DFT results

1. Ba4Ta2O9 [P-3m1]: DFT-HSE06 V/N 17 Å³ per atom [expt.: Ba4Ta2O9 (P63/m): volume 17.83 Å³/atom (diffraction)]
2. CaNp₂O₈Sr [#12]: DFT-r2SCAN (remark: the magnetic order is undecided) highest magnetic moment on any atom 0.96 μ_B, saturation magnetization 0.00 T, energy by which FM order is favored over the best competing order 0.0 meV per magnetic atom
3. Lu2NiMnO6 [R3]: r²SCAN+U net magnetic moment μ 0.5 μB/atom [expt.: Lu2NiMnO6 (P21/c): saturation moment per atom 0.52 μB (2.5 K, magnetometry)]
4. Ni₃V [#194]: DFT-r2SCAN ρ_calc 8.61 g/cc, cohesive energy 4.84 eV per atom, Fermi-level density of states 0.762 per eV per atom
5. FeMnNi₂ [#123]: DFT-r2SCAN ρ_calc 7.99 g/cc, energy relative to competing phases 61 meV atom⁻¹, cohesive energy 4.44 eV per atom, Fermi-level density of states 0.55 per eV per atom
6. Mn3RhPt4 [I4/mmm]: PBE with spin-orbit coupling in second variation MCA constant K from DFT-PBE 1.58 MJ/m³, magnetocrystalline anisotropy energy per magnetic atom (PBE) 0.386 meV, m_orb of the most magnetic atom (PBE) 0.029 μ_B
7. Ba₄K₂S₅ [#10]: r²SCAN+rVV10 ΔH_f -2.0 eV per atom
8. I₅Ir₂Po [#1], spin-unpolarized: r²SCAN+rVV10 computed smallest valence-to-conduction band separation at the same k-point 1.14 eV
9. K₂P₃ [#69]: DD-RSH-CAM computed E_g 1.9 eV
10. AuGaHg₂O₄ [#10]: DFT-r2SCAN computed E_g 0.5 eV
11. Cs₂SnF₆ (cesium hexafluorostannate) [#225]: DFT-r2SCAN ρ_calc 4.30 g/cc, energy relative to competing phases 19 meV atom⁻¹, cohesive energy 4.10 eV per atom
12. As₂FMnTa [#46]: r²SCAN+rVV10 computed E_g 0.0 eV
13. As₂KNaO₁₂Te₂ [#3]: r²SCAN+rVV10 ΔH_f -1.4 eV per atom
14. LaFe3N4 [I-42m]: DFT-r2SCAN net magnetic moment μ 0.0 μB/atom
15. AlMn₂Mo [#225]: DFT-r2SCAN V/N 14 Å³ per atom
16. BiZnO2Cl [P21]: HSE06+D3 computed E_g 4.5 eV
17. Cr₂O₆Ti [#4]: r²SCAN+rVV10 V/N 10 Å³ per atom
18. CoFeH₂O₄ [#6]: r²SCAN+U computed E_g 2.1 eV
19. HfHgS₄Tl₂ [#121]: r²SCAN+rVV10 ΔH_f -0.8 eV per atom
20. TlBO2 [R32]: DFT-r2SCAN ρ_calc 5.77 g/cc, energy relative to competing phases 79 meV atom⁻¹, cohesive energy 5.38 eV per atom
21. BiNaO₆V₂ [#107]: DFT-PBEsol V/N 13 Å³ per atom
22. Zr2OsTe2 [P-3m1]: r²SCAN+rVV10 net magnetic moment μ 0.0 μB/atom
23. KTlCl2 [P4/mmm]: r²SCAN+rVV10 fraction of thallium s states at the valence band edge 39 %
24. OV₂Zn₄ [#164]: DFT-r2SCAN ρ_calc 7.00 g/cc, cohesive energy 3.24 eV per atom, Fermi-level density of states 0.15 per eV per atom